Computed values

At the r2SCAN meta-GGA level, hcp yttrium shows an electronic density of states near the Fermi level (within about 0.2 eV) of 1.847 states/eV per atom.
At the GGA-PBEsol level, SnC (space group Fm-3m) shows an electronic density of states near the Fermi level (within about 0.2 eV) of 0.423 states/eV per atom, an average electron speed at the Fermi level of 6.610 10⁵ m/s, a Hill shear modulus of 105.7 GPa, a Hill-averaged Young's modulus of 255.8 GPa, an elastic tensor component C11 of 264.0 GPa and an elastic tensor component C12 of 88.28 GPa.
At the GGA-PBE level, orthorhombic SrCaRu2O6 (strontium calcium ruthenium oxide) (space group Amm2, no. 38) (under uniaxial strain of -2% in the [010] direction) shows an electronic density of states near the Fermi level (within about 0.2 eV) of 0.687 states/eV per atom.
According to GGA-PBEsol, HfTi3Si4 (space group Pmmm) has an electronic density of states near the Fermi level (within about 0.2 eV) of 0.540 states/eV per atom.
According to PW91, hexagonal lanthanum disilicide (LaSi2) (space group P6/mmm, no. 191) (constrained to the LaGa2 lattice) has an electronic density of states near the Fermi level (within about 0.2 eV) of 0.748 states/eV per atom and an average electron speed at the Fermi level of 5.542 10⁵ m/s.
At the GGA-PBEsol level, HfMoN2 (space group P-6m2) shows an electronic density of states near the Fermi level (within about 0.2 eV) of 0.272 states/eV per atom and an average electron speed at the Fermi level of 2.486 10⁵ m/s.
At the GGA-PBEsol level, orthorhombic Ru-Ag compound RuAg (space group Cmmm, no. 65) shows an electronic density of states near the Fermi level (within about 0.2 eV) of 1.288 states/eV per atom, an average electron speed at the Fermi level of 3.756 10⁵ m/s, a spin polarisation in the vicinity of the Fermi level of 3.78 % and a maximum atom-resolved spin moment of 0.494 Bohr magnetons.
At the GGA-PBEsol level, δ′-NbN (space group P63/mmc) (-1% biaxial strain in the (10-10) plane) shows an electronic density of states near the Fermi level (within about 0.2 eV) of 0.201 states/eV per atom, an average electron speed at the Fermi level of 4.959 10⁵ m/s, a strain energy of 4.891 meV/atom and an average of the two in-plane principal stresses (tension taken as positive) of -7.305 GPa.
At the GGA-PBEsol level, trigonal Cu-Ga-Al compound Cu2GaAl2 (space group P3m1, no. 156) shows an electronic density of states near the Fermi level (within about 0.2 eV) of 0.308 states/eV per atom.
According to GGA-PBEsol, tetragonal HfTiVN3 (hafnium titanium vanadium nitride) (space group I4mm, no. 107) ((001) in-plane biaxial strain of +0.5%) has an electronic density of states near the Fermi level (within about 0.2 eV) of 0.526 states/eV per atom, a strain energy of 1.029 meV/atom and an average of the two in-plane principal stresses (tension taken as positive) of 3.496 GPa.
According to GGA-PBE, tetragonal BaMn2Sb2 (barium manganese antimonide) (space group I4/mmm, no. 139) (remark: not the ground state) has an electronic density of states near the Fermi level (within about 0.2 eV) of 0.858 states/eV per atom, a spin polarisation in the vicinity of the Fermi level of -41.03 % and a maximum atom-resolved spin moment of 3.292 Bohr magnetons. Experiment gives BaMn2Sb2 (I4/mmm) an ordered moment of 3.83 μB (tetragonal ThCr2Si2-type, single crystal, for Mn, 6 K, single-crystal neutron diffraction).
At the WC level, Co5Cu (space group P-62m) (+3.6% uniaxial strain along [1-100], other dimensions held) shows an electronic density of states near the Fermi level (within about 0.2 eV) of 0.777 states/eV per atom, a spin polarisation in the vicinity of the Fermi level of -59.30 % and a maximum atom-resolved spin moment of 1.673 Bohr magnetons.
At the r2SCAN meta-GGA level, marcasite-type nickel diantimonide (+1.6% biaxial strain parallel to (010), zero out-of-plane strain) shows an electronic density of states near the Fermi level (within about 0.2 eV) of 0.395 states/eV per atom, a strain energy of 7.413 meV/atom and an average of the two in-plane principal stresses (tension taken as positive) of 3.344 GPa.
At the RPBE level, cubic dimagnesium plumbide (Mg2Pb) (space group Fm-3m, no. 225) shows an electronic density of states near the Fermi level (within about 0.2 eV) of 0.084 states/eV per atom.
At the GGA-PBEsol level, rhombohedral Ag-Cu-Al compound AgCuAl (space group R3m, no. 160) shows an electronic density of states near the Fermi level (within about 0.2 eV) of 0.296 states/eV per atom and an average electron speed at the Fermi level of 9.012 10⁵ m/s.
According to TPSS, orthorhombic TiNbSi2 (titanium niobium silicide) (space group Pmm2, no. 25) has an electronic density of states near the Fermi level (within about 0.2 eV) of 0.571 states/eV per atom.
According to r2SCAN meta-GGA, CuSiO3 (space group Imm2) has an electronic density of states near the Fermi level (within about 0.2 eV) of 0.244 states/eV per atom, a spin polarisation in the vicinity of the Fermi level of -99.65 % and a maximum atom-resolved spin moment of 0.623 Bohr magnetons.
At the r2SCAN meta-GGA level, rock-salt LaAs (space group Fm-3m) (at 2 GPa) (remark: doubtful) shows an electronic density of states near the Fermi level (within about 0.2 eV) of 0.042 states/eV per atom.
According to GGA-PBE, tetragonal La2MnCoSi2 (lanthanum manganese cobalt silicide) (space group P-4m2, no. 115) (+2% biaxial strain parallel to (001), zero out-of-plane strain) has an electronic density of states near the Fermi level (within about 0.2 eV) of 0.896 states/eV per atom, a spin polarisation in the vicinity of the Fermi level of -27.85 %, a maximum atom-resolved spin moment of 0.906 Bohr magnetons, a strain energy of 9.670 meV/atom and an average of the two in-plane principal stresses (tension taken as positive) of 3.809 GPa.
At the DFT-LDA level, monoclinic BiSbTe3 (space group Cm, no. 8) (remark: doubtful) shows an electronic density of states near the Fermi level (within about 0.2 eV) of 0.062 states/eV per atom.
According to r2SCAN meta-GGA, orthorhombic Mn-Co-Ni compound MnCoNi2 (space group Pmmm, no. 47) has an electronic density of states near the Fermi level (within about 0.2 eV) of 0.537 states/eV per atom, an average electron speed at the Fermi level of 4.217 10⁵ m/s, a spin polarisation in the vicinity of the Fermi level of -44.56 % and a maximum atom-resolved spin moment of 3.619 Bohr magnetons.
At the GGA-PBEsol level, hexagonal Nb4CrC2N3 (space group P-6m2, no. 187) shows an electronic density of states near the Fermi level (within about 0.2 eV) of 0.376 states/eV per atom.
At the PBE+D2 level, hexagonal Ni6BSi2 (space group P-62m, no. 189) ((0001) in-plane biaxial strain of +0.5%) shows an electronic density of states near the Fermi level (within about 0.2 eV) of 0.463 states/eV per atom.
At the GGA-PBEsol level, InW3 (space group Fm-3m) shows an electronic density of states near the Fermi level (within about 0.2 eV) of 0.781 states/eV per atom, an average electron speed at the Fermi level of 4.036 10⁵ m/s, a Hill shear modulus of 46.73 GPa, a Hill-averaged Young's modulus of 132.0 GPa, an elastic tensor component C11 of 256.4 GPa and an elastic tensor component C12 of 249.0 GPa.
According to r2SCAN+rVV10, rhombohedral RuCo3Si4 (ruthenium cobalt silicide) (space group R3, no. 146) ((0001) in-plane biaxial strain of +2%) has an electronic density of states near the Fermi level (within about 0.2 eV) of 0.487 states/eV per atom, a spin polarisation in the vicinity of the Fermi level of -40.96 % and a maximum atom-resolved spin moment of 0.786 Bohr magnetons.
According to GGA-PBE, CoNiGe2 (space group Pmc21) has an electronic density of states near the Fermi level (within about 0.2 eV) of 0.374 states/eV per atom.
According to GGA-PBEsol, tetragonal Sc2PBr (space group P4/mmm, no. 123) has an electronic density of states near the Fermi level (within about 0.2 eV) of 1.165 states/eV per atom and an average electron speed at the Fermi level of 2.730 10⁵ m/s.
According to GGA-PBE, tetragonal Cu-Al-Sn compound CuAlSn (space group I4mm, no. 107) (constrained to the CuInSn lattice) has an electronic density of states near the Fermi level (within about 0.2 eV) of 0.461 states/eV per atom and an average electron speed at the Fermi level of 9.645 10⁵ m/s.
According to WC, orthorhombic Cu-Co-Pt-Ni compound CuCoPtNi (space group Pmmm, no. 47) has an electronic density of states near the Fermi level (within about 0.2 eV) of 1.342 states/eV per atom, a spin polarisation in the vicinity of the Fermi level of -63.20 % and a maximum atom-resolved spin moment of 1.796 Bohr magnetons.
According to DFT-LDA, dyscrasite (Ag3Sb) (space group Pmm2, no. 25) has an electronic density of states near the Fermi level (within about 0.2 eV) of 0.273 states/eV per atom and an average electron speed at the Fermi level of 9.672 10⁵ m/s.
At the r2SCAN meta-GGA level, cubic Ce-Tl compound Ce3Tl (space group Pm-3m, no. 221) (+3% biaxial strain parallel to (001), zero out-of-plane strain) shows an electronic density of states near the Fermi level (within about 0.2 eV) of 1.708 states/eV per atom, an average electron speed at the Fermi level of 0.930 10⁵ m/s, a spin polarisation in the vicinity of the Fermi level of 74.64 % and a maximum atom-resolved spin moment of 1.333 Bohr magnetons.
According to GGA-PBE, monoclinic Co3PtTe4 (cobalt platinum telluride) (space group P2/m, no. 10) has an electronic density of states near the Fermi level (within about 0.2 eV) of 0.855 states/eV per atom, a spin polarisation in the vicinity of the Fermi level of -4.88 % and a maximum atom-resolved spin moment of 0.708 Bohr magnetons.